DFT results

## chalcopyrite ZnGeP2 (I-42d, #122)
PBEsol results
volume per atom: 20 Å^3/atom
expt.: volume = 20.05 Å³/atom (diffraction)

## SrCuSn2Si (I4mm)
PBEsol results
volume per atom: 22 Å^3/atom

## Li2InGaTe4 (I-4), at 8 GPa
r²SCAN results
volume per atom: 26 Å^3/atom

## ordered Ir3Si0.5Ge0.5 (I-42m, #121), uniaxial strain ε = +1.5% along [001]
r2SCAN-L results
volume per atom: 14 Å^3/atom

## cubic perovskite BaNbO3 (Pm-3m)
HSE06 results
volume per atom: 14 Å^3/atom
expt.: volume = 13.18 Å³/atom (diffraction)

## RhCu (P4mm)
BLYP results
volume per atom: 14 Å^3/atom

## Na3TeO3F3 (R3, #146), at 6 gigapascals
HSE06 results
volume per atom: 12 Å^3/atom

## intermetallic Mn2CoIn (F-43m, #216), (111)-plane biaxial strain: -1.5%
r2SCAN+rVV10 results
remark: not the ground state
volume per atom: 14 Å^3/atom

## intermetallic PtNiCuAl3 (P3m1, #156), uniaxial strain ε = -2.4% along [1-100]
MACE-MPA-0 (machine-learned potential) results
volume per atom: 13 Å^3/atom

## intermetallic LuRu2 (Fd-3m, #227)
WC results
volume per atom: 17 Å^3/atom

## BaZrSe2 (P63/mmc)
PBEsol results
volume per atom: 25 Å^3/atom

## sodium tin zirconium telluride Na2SnZrTe4 (P2/m, #10)
HSE06 results
volume per atom: 31 Å^3/atom